Calculated properties

lanthanum orthoniobate (P$\bar{4}$m2) / GGA-PBE / formation energy per atom -2.79 eV/atom
Ba3C (P63/mcm) / GGA-PBEsol / formation energy per atom 0.31 eV/atom
SnSi$_{2}$Ge$_{3}$ (P3m1) / SevenNet-l3i5 (machine-learned potential) / formation energy per atom 0.05 eV/atom
CoPt$_{3}$Al$_{6}$ (P3m1) / PET-OMat-S (machine-learned potential) / formation energy per atom -0.86 eV/atom
NiAsS$_{3}$ (C2/m) / rev-vdW-DF2 / formation energy per atom -0.20 eV/atom
Ti$_{2}$NbVO$_{8}$ (Pmmm) / GGA-PBE / formation energy per atom -2.73 eV/atom
β-tantalum heminitride / r2SCAN+rVV10 (remark: doubtful: it includes the strain energy of another functional's geometry) / formation energy per atom -1.09 eV/atom [experiment: formation enthalpy -270.7 kJ/mol (298.15 K, combustion bomb calorimetry)]
Sc2GaAl2P5 (Imm2) / GGA-PBE (remark: doubtful: it includes the strain energy of another functional's geometry) / formation energy per atom -0.69 eV/atom
In$_{4}$AsSb$_{3}$ (P3m1) / PET-OMat-S (machine-learned potential) / formation energy per atom -0.13 eV/atom
In2PbGeI2, sheet / SevenNet-l3i5 (machine-learned potential) / formation energy per atom -0.28 eV/atom
murdochite-type Mg$_{6}$MnO$_{8}$ / GGA-PBE / formation energy per atom -2.54 eV/atom
Ga$_{2}$Te$_{2}$S, two-dimensional structure / GGA-PBE / formation energy per atom -0.22 eV/atom
Au$_{2}$ClBr (P4/mmm) / r2SCAN+D3(BJ) / formation energy per atom 0.20 eV/atom
PbCd4SeTe4 (R3m) / DFT-LDA / formation energy per atom -0.31 eV/atom
Hf$_{3}$SiCN$_{3}$ (P4mm) / GGA-PBE / formation energy per atom -1.04 eV/atom
HfV$_{2}$TiSi$_{8}$ (Cm) / SevenNet-0 (machine-learned potential) (remark: doubtful: it relaxed to a cell whose proportions differ from the given one's by over 8%) / formation energy per atom -0.47 eV/atom
tin(IV) oxide (P6$_{2}$22) / PBE+D3(BJ) / formation energy per atom -1.13 eV/atom [experiment: SnO2 (tetragonal, P42/mnm): formation enthalpy -580.7 kJ/mol (298 K)]
Ir$_{2}$WTiO$_{8}$ (Pm) / PW91 / formation energy per atom -1.73 eV/atom
AgCoNiAl$_{3}$ (P3m1) / GGA-PBE / formation energy per atom -0.35 eV/atom
MgZnSnO4 (Imma) / GGA-PBEsol / formation energy per atom -1.93 eV/atom
Ga7AlSb8 (Pmm2) / DFT-LDA / formation energy per atom -0.15 eV/atom
Al6S7 (P21/m) / GGA-PBE / formation energy per atom -0.81 eV/atom
BNbC$_{2}$ (R3m) / r²SCAN (remark: doubtful: it includes the strain energy of another functional's geometry) / formation energy per atom 0.48 eV/atom
SrTiN$_{2}$ (P$\bar{6}$m2) / GGA-PBEsol / formation energy per atom -0.50 eV/atom